Sr2ScZrO6 [P2_1/c] | GGA-PBEsol | volume: 13.5 Å³ per atom
RuNi3Cu2 [P3m1] | GGA-PBEsol | volume: 11.3 Å³ per atom
Sc8TaSbS4 [Amm2] | r²SCAN | volume: 20.7 Å³ per atom
Ta2Nb3Fe [Cm] | PET-OMat-S (machine-learned potential) | volume: 17.1 Å³ per atom
Sr6N2OF3 [C2/m] | GGA-PBEsol | volume: 18.2 Å³ per atom
ZnCd5Be2S4Te4 [Cm] | PET-OMAD-S+D3(BJ) (machine-learned potential) | volume: 24.6 Å³ per atom
VMo6 [R-3m] | SevenNet-l3i5 (machine-learned potential) | volume: 15.6 Å³ per atom
wurtz-stannite Ag2ZnSiS4 | GGA-PBEsol | volume: 20.1 Å³ per atom
AlB2-type TaB2 | MACE-MPA-0 (machine-learned potential) | volume: 9.2 Å³ per atom [experiment: volume 8.98 Å³/atom (diffraction)]
Zr3Ru3Ge2Si [P-62m] | r²SCAN | volume: 16.2 Å³ per atom
IrPtGe2 [P2_1/m] | GGA-PBEsol | volume: 15.8 Å³ per atom
BSeS [P-1] | PET-MAD-S 1.6+D3(BJ) (machine-learned potential) | volume: 23.6 Å³ per atom
Ag2SbS3 [Imm2] | GGA-PBEsol | volume: 23.2 Å³ per atom
CaNb2Pt2 [Fmmm] | HSE | volume: 20.6 Å³ per atom
Zn2CuAg [Imma] | SevenNet-0 (machine-learned potential) | volume: 14.9 Å³ per atom
Ca2Ir2RuAu [C2/m] | HSE | volume: 18.3 Å³ per atom
LaN2 [Fm-3m] | r²SCAN | volume: 16.6 Å³ per atom
La3Cu2Zn [P4/mmm] | GGA-PBEsol | volume: 23.8 Å³ per atom
Ta2NbWC2 [P3m1] | GGA-PBEsol | volume: 13.3 Å³ per atom
BaMg2Te3 [Immm] | PET-OMat-S (machine-learned potential) | volume: 33.9 Å³ per atom
θ-TaN [P-6m2] | r²SCAN | volume: 10.8 Å³ per atom [experiment: volume 10.78 Å³/atom (diffraction)]
cubic ZnS | PET-OMat-S+D3(BJ) (machine-learned potential) | volume: 19.5 Å³ per atom [experiment: volume 19.09 Å³/atom (diffraction)]
Au9In3BiSb2 [R3] | r²SCAN | volume: 22.7 Å³ per atom
RuCo6Rh2 [Immm] | GGA-PBEsol | volume: 11.1 Å³ per atom
SrPtGe3 [I4mm] | PET-OMat-S (machine-learned potential) | volume: 21.1 Å³ per atom
marcasite-type NiSe2 [Pnnm] | GGA-PBEsol | volume: 17.2 Å³ per atom [experiment: NiSe2 (Pa-3): volume 17.65 Å³/atom (diffraction)]
Mg2TeSe [P4/mmm] | MS1 | volume: 23.6 Å³ per atom
Na2ScO6I [R-3] | HSE | volume: 11.6 Å³ per atom
LiAgHgSiSe4 [Pc] | PET-MAD-S 1.6 (machine-learned potential) | volume: 25.0 Å³ per atom
Fe4Ni [R-3m] | r²SCAN | volume: 11.8 Å³ per atom
Hf2NbZr3GeSi2 [Amm2] | r²SCAN | volume: 19.1 Å³ per atom
CoPt4Pd [P4/mmm] | PET-OMat-S (machine-learned potential) | volume: 14.8 Å³ per atom